Simulation summary

InSc$_{5}$N$_{6}$ (space group P2/m, #10), under biaxial strain of +2.4% in the (001) plane, other dimensions fixed by DFT-PBEsol => hole mass (harmonic mean over directions) 0.426 m_e, energy relative to the unstrained cell 19.84 meV/atom, mean in-plane stress, positive in tension 11.29 GPa
Tl$_{2}$ClBr (space group P4mm, #99), lattice fixed to that of Cs$_{2}$ClBr by AM05 (remark: doubtful) => hole mass (harmonic mean over directions) 2.196 m_e
MnP$_{2}$O$_{7}$ (space group P6$_{3}$/m, #176), ferromagnetic configuration by HSE03 => calculated band gap 3.33 eV
Sb$_{4}$Al$_{2}$P$_{3}$As$_{3}$ (space group P3m1, #156) by PET-OMAD-S+D3(BJ) (machine-learned potential) => volume 26.7 Å³ per atom
FeMo (space group Cmme, #67), +2% uniaxial strain parallel to [100] by DFT-PBEsol => density of states within about 0.2 eV of the Fermi level 0.768 states/eV per atom, spin polarisation near the Fermi level -5.03 %, largest spin moment on one atom 2.211 μB, energy relative to the unstrained cell 3.467 meV/atom, uniaxial stress, positive in tension 4.193 GPa
Mn2AuAl (space group P4/mmm) by DFT-PBE => density of states within about 0.4 eV of the Fermi level 0.531 states/eV per atom, largest spin moment on one atom 3.390 μB
TiPbSr$_{2}$O$_{6}$ (space group P4/mmm, #123) by SCAN => mean electron effective mass 0.22 electron masses
Ba2Ru2N3F3 (space group Fmm2) by AM05 => calculated band gap 0.00 eV
Pt$_{3}$Se$_{4}$Te$_{2}$, two-dimensional structure by DFT-PBEsol (remark: doubtful) => work function 4.80 eV
chalcopyrite copper aluminum disulfide by PET-MAD-S 1.6+D3(BJ) (machine-learned potential) => volume 18.1 Å³ per atom [experiment: volume = 18.38 Å³/atom (diffraction)]
Co$_{4}$MoTi (space group Pmma, #51) by PET-OMat-S (machine-learned potential) => lowest optical phonon at the zone centre (negative if imaginary) -47.14 cm⁻¹
InGaAl2As2Sb2 (space group Pm) by DFT-PBEsol (remark: doubtful: it includes the strain energy of another functional's geometry) => formation energy -0.20 eV per atom